Calculated properties

Crystal  Symmetry  System  expt.  Method  Remark  ΔHf [eV/atom]
Zr2Ta2Rh  I4/mmm, tetragonal  -  -  r2SCAN+D3(BJ)  doubtful: it includes the strain energy of another functional's geometry  -0.34
Sc3Au2Ga4  C2/m, monoclinic  -  -  r2SCAN  -  -0.76
NiTa2O6 (nickel tantalate)  P42/mnm, tetragonal  -  -  PBEsol  -  -2.40
Ca2CdO3  Immm  -  -  SevenNet-l3i5+D3(BJ) (machine-learned potential)  -  -2.46
Zr2TiN2  C2/m, monoclinic  -  -  PET-MAD-S 1.6 (machine-learned potential)  -  -1.66
Ru3Pt2Ag  Cm, monoclinic  -  -  PET-OMat-S (machine-learned potential)  -  0.17
FeIr2  C2/m, monoclinic  -  -  MACE-MPA-0 (machine-learned potential)  not the ground state  -0.04
Pt4CoCuAl6  I4/mmm, tetragonal  -  -  r2SCAN-L  doubtful: it includes the strain energy of another functional's geometry  -0.72
Ru2IrCo2  R3m  -  -  LDA  doubtful: it includes the strain energy of another functional's geometry  0.14
ordered In0.5Ga0.5S0.5Te0.5  R3m, rhombohedral  sheet, layer count 1  -  r2SCAN+D3(BJ)  -  -0.51
Pb2Cd6Se4TeS3  Fmm2  -  -  r2SCAN  -  -0.63
ordered Cd2SnSe0.5S3.5  Pm, monoclinic  -  -  optPBE-vdW  doubtful: it includes the strain energy of another functional's geometry  -0.59
YScPt  P-62m  -  -  HSE06  doubtful: it includes the strain energy of another functional's geometry  -1.09
Pd3In  Pmmn, orthorhombic  -  Pd3In (I4/mmm): formation enthalpy = -212.6 kJ/mol (powder, 320 K, liquid-tin solution calorimetry)  HSE06  doubtful: it includes the strain energy of another functional's geometry  -0.63
SrGa2Al  Pnma, orthorhombic  -  -  HSE06  doubtful: it includes the strain energy of another functional's geometry  -0.44
ordered Ba0.75Sr0.25Ir  Pm, monoclinic  -  -  BEEF-vdW  -  -0.27